Task: estimate the r2SCAN result for O7SeTe2 (space group Pmn21, #31).
Answer: density 4.73 g cm⁻³, energy above the convex hull of competing phases 23 meV per atom and cohesive energy E_c 3.58 eV/atom
As measured, O7SeTe2 (Pmn21) has a density of 4.85 g/cm³ (X-ray diffraction).

Q: What does HSE06 give for rocksaline MgMoN2?
A: The calculated minimum direct energy gap is 2.44 eV, the density is 6.48 g cm⁻³ and the energy above the convex hull of competing phases is -234 meV per atom.

Q: What does r2SCAN, with independent particles give for θ-NTa?
A: The imaginary part of the film's refractive index at 365 nm is 1.97 and the n (film, λ = 365 nm) is 3.94.

Q: What does Boltzmann equation in r2SCAN+U give for the rubidium manganese indium oxide Rb6MnInO6 (space group P21, #4) (temperature: 300) (remark: without scattering by spins)?
A: The average lattice thermal conductivity at 300 K (r2SCAN+U) is 0.66 W/(m K), the lowest directional κ_L at 300 K (r2SCAN+U, phonon BTE) is 0.55 W/(m K) and the ratio of maximum to minimum directional lattice thermal conductivity at 300 K from the Boltzmann transport equation with r2SCAN+U is 1.52.

Q: What does DD-RSH-CAM with spin-orbit coupling give for AsBBe2SSe (space group P3m1, #156)?
A: The calculated E_gap is 2.75 eV.

Task: estimate the r2SCAN result for rutile F2Mn (space group P42/mnm, #136).
Answer: density 3.95 g cm⁻³, energy above the convex hull of competing phases -158 meV per atom and cohesive energy E_c 4.55 eV/atom
In the lab, F2Mn (P42/mnm) shows a density of 3980 kg/m³, or 3.98 g/cm³ (tetragonal, 298 K) and a cohesive energy of 4.44 eV per atom (heats of formation).

Q: What does r2SCAN give for a (101)-oriented BiH2Mn2SbSr2 surface (space group P4mm, #99)?
A: The E_surf is 0.68 J/m².

Task: estimate the r2SCAN result for a (0001) slab of thallium terbium fluoride TlTbF4 (space group P3m1, #156) (remark: may be polar).
Answer: E_surf 1.76 J/m²

Q: What does r2SCAN+U give for HfW2O8 (space group P213)?
A: The calculated minimum direct energy gap is 4.53 eV.

Q: What does r2SCAN+rVV10 give for a (110)-oriented BF7S surface (space group I222, #23)?
A: The E_surf is 0.04 J/m².

Q: What does r2SCAN+rVV10 give for GeHfSi (space group Cmcm, #63)?
A: The net spin moment is 0.00 μB per atom.

Q: What does r2SCAN give for the yttrium aluminum carbide YAl2C2 (space group P-3m1, #164)?
A: The bulk elastic modulus is 158 GPa.

Q: What does r2SCANh give for the copper scandium sulfide CuScS2 (space group P3m1, #156)?
A: The calculated minimum direct energy gap is 2.47 eV, the density is 3.94 g cm⁻³ and the energy above the convex hull of competing phases is -28 meV per atom.
In experiments on CuScS2 (P3m1), the smallest direct gap is 2.3 eV (optical absorption).

Q: What does r2SCAN give for A15 Nb3Al (space group Pm-3n)?
A: The V/N is 17.4 A^3/atom.

Q: What does r2SCAN give for Tl2Ta2SiBAsO12 (space group P212121)?
A: The V/N is 13.4 A^3/atom.

Q: What does r2SCAN give for AsBO3 (space group P213, #198)?
A: The enthalpy of formation is -1.89 eV/atom.

Task: estimate the r2SCAN result for a (100)-oriented Al6Ca6Ga6Hf6La6O48SbSc surface (space group P1, #1).
Answer: E_surf 1.37 J/m²

Task: estimate the Boltzmann equation in r2SCAN+rVV10 result for WMoS4 (space group R3m) (temperature: 300).
Answer: average lattice thermal conductivity at 300 K (r2SCAN+rVV10) 92.0 W/(m K), ⟨Γ/ω⟩ (phonon BTE, r2SCAN, 300 K) 0.17 % and coherence fraction κ_C/(κ_P + κ_C) at 300 K from r2SCAN BTE calculations 0.06 %

Task: estimate the r2SCAN result for BBe2LiO4 (space group Pc, #7) (temperature: 300).
Answer: lattice thermal conductivity along the most conductive direction at 300 K (BTE, r2SCAN) 81.52 W/(m K), isotropic average of the lattice thermal conductivity tensor at 300 K without isotopic disorder (phonon Boltzmann equation, r2SCAN meta-GGA) 70.79 W/(m K), four-phonon (4ph) share of scattering among the phonons responsible for heat transport at 300 K from the Peierls–Boltzmann equation in r2SCAN 2.3 %, phonon mean-free-path at a normalised accumulated thermal conductivity of 0.5 at 300 K (Peierls–Boltzmann equation, r²SCAN) 127.4 nm, lattice thermal conductivity along the a axis at 300 K from the Boltzmann transport equation with r2SCAN 67.65 W/(m K) and r2SCAN lattice thermal conductivity κ_L in the b direction at 300 K from the phonon Boltzmann equation 58.33 W/(m K)

Task: estimate the rev-vdW-DF2 result for the tungsten iron germanide WFeGe (space group F-43m, #216).
Answer: enthalpy of formation -0.13 eV/atom

Task: estimate the r2SCAN result for Mo3Re (space group Pm-3n).
Answer: modulus of elasticity in shear 126 GPa and modulus of elasticity in tension 332 GPa

Q: What does Boltzmann equation in r2SCAN give for the lithium copper tantalum sulfide LiCu2TaS4 (space group P-42m, #111) (temperature: 300)?
A: The average lattice thermal conductivity at 300 K from the Boltzmann transport equation with r2SCAN is 5.06 W/(m K), the lattice thermal conductivity along the least conductive direction at 300 K (r2SCAN) is 2.00 W/(m K), the κ_L,max/κ_L,min (r2SCAN, 300 K) is 3.3, the mode-averaged phonon linewidth normalized by frequency at 300 K with the r2SCAN meta-GGA is 3.4 % and the coherence fraction κ_C/(κ_P + κ_C) at 300 K from r2SCAN BTE calculations is 2.25 %.

Task: estimate the strained cells' levels (r2SCAN, without spin-orbit coupling) result for InSbSe (space group Pm, #6).
Answer: deformation potential constant E_1 for electrons 2.8 eV

Task: estimate the r2SCAN result for AsKO7P2 (space group P21/c, #14).
Answer: calculated E_gap 5.24 eV

Q: What does phonons at Γ and the response to a field (r2SCAN+rVV10) give for Bi4Pb7Se2Te11 (space group C2/m, #12)?
A: The AMSET input static dielectric constant ε_0 is 105.2 and the effective polar phonon energy is 13 meV.

Task: estimate the r2SCAN result for ScMo2C2H (space group Imm2).
Answer: modulus of elasticity in shear 104 GPa and modulus of elasticity in tension 259 GPa

Q: What does r2SCAN, static, by perturbation theory give for ordered Cd0.5Zn0.5Te (space group I-42d, #122)?
A: The static powder d_eff is 51.96 pm/V and the maximum co-polarised NLO coefficient d in the static limit is 70.99 pm/V.

Q: What does HSE06 give for O6SnTeZn (space group P42nm, #102) (temperature: 300)?
A: The highest principal lattice thermal conductivity at 300 K from the Peierls–Boltzmann equation with the HSE06 hybrid functional is 14.54 W/(m K), the average lattice thermal conductivity without isotope scattering at 300 K from the Boltzmann transport equation using HSE06 is 14.73 W/(m K), the relative contribution of four-phonon processes to the scattering of heat-carrying modes at 300 K, from the Boltzmann transport equation with HSE06 is 6.0 %, the κ-weighted median phonon MFP (HSE06, BTE, 300 K) is 59.1 nm, the HSE06 lattice thermal conductivity in the a direction at 300 K from the phonon BTE is 14.21 W/(m K) and the b-axis lattice thermal conductivity at 300 K (HSE06, phonon BTE) is 14.21 W/(m K).

Q: What does r2SCAN give for ClS3Y3 (space group Pm-3m, #221)?
A: The reflectivity difference ΔR between polarisations at λ = 633 nm is 0 points, the avg. imaginary dielectric constant from band-to-band transitions (800–2500 nm) is 1.6, the mean absorption cross section per unit volume of a small sphere in water at wavelengths from 700 to 1350 nm is 38.0 μm² per μm³ and the mean absorption cross section per unit volume of a small sphere in water at wavelengths from 400 to 700 nm is 12.1 μm² per μm³.

Task: estimate the HSE06 result for bismuthinite (Bi2S3).
Answer: calculated E_gap 1.97 eV
In experiments on it, the band gap is 1.3 eV (orthorhombic).

Q: What does isotropic Eliashberg theory in r2SCAN give for C2PV4 (space group Cmcm, #63) (spin-orbit: if heavy)?
A: The isotropic Eliashberg T_c (r2SCAN, SOC-corrected where applicable) is 4.4 K.

Q: What does r2SCAN give for the magnesium titanium vanadium oxide Mg4Ti7VO16 (space group R-3m, #166) (wavelength: 633, thickness: 10)?
A: The minimum plasma frequency over polarization directions is 0.13 eV, the ratio of the two largest principal plasma energies (smaller/larger) is 0.23, the energy width ΔE of the transparent range above the lowest plasmon resonance is 0.21 eV, the reflectance (633 nm) is 37 %, the plasmonic FOM (−Re ε/Im ε) at 633 nm is 0.35 and the lightness in CIE L*a*b* colour space is 41.